Calculated properties

[hybrid DFT (HSE06)] orthorhombic NaV2O5 (Pmmn, orthorhombic): calculated band gap = 1.2 eV [experimental value: optical gap 0.9 eV (single crystal, 300 K, ellipsometry)]
[LDA (VWN)] bismuth telluride (Bi2Te3), freestanding sheet: calculated smallest direct gap = 1.210 eV
[r2SCAN+rVV10] monoclinic RuNi3Si8 (C2/m, monoclinic): formation energy = -0.4 eV/atom
[HSEsol] Hf2ZrS5Se (P3m1): calculated smallest direct gap = 1.802 eV
[DFT-PBEsol] orthorhombic NiCu (Fdd2, orthorhombic): largest spin moment on one atom = 0.202 μB, energy relative to the P-6m2 order = 14.80 meV/atom
[DFT-PBE] hexagonal ordered CoNiGe0.5Si0.5 (P-6m2, hexagonal), on the lattice of Ir2Ni2GeSi: density of states within about 0.2 eV of the Fermi level = 0.866 states/eV per atom, spin polarisation near the Fermi level = -26.37 %, largest spin moment on one atom = 0.935 μB
[DFT-PBE] PbGeSiN4 (Pm), on the lattice of SnGeSiN4: electron effective mass = 0.24 m_e
[DFT-PBE] rhombohedral Ta4Mo2RuCo (R-3m, rhombohedral) (remark: doubtful: it includes the strain energy of another functional's geometry): formation energy = -0.2 eV/atom
[PBE+U] monoclinic Ba5Fe2Cr3O14 (Cm, monoclinic): magnetic moment = 0.2 μB/atom
[GLLB-SC] rhombohedral cadmium chloride (CdCl2) (R-3m, rhombohedral), +3% biaxial strain in the (0001) plane: electron effective mass = 0.44 m_e
[SevenNet-l3i5 (machine-learned potential)] cubic ordered K0.5Na0.5ZnF3 (Fm-3m, cubic), -1.5% uniaxial strain along [001]: volume = 14 Å³/atom
[r2SCAN+D3(BJ)] Ga2TeSe (R3m), -1.2% biaxial strain in the (0001) plane: volume = 27 Å³/atom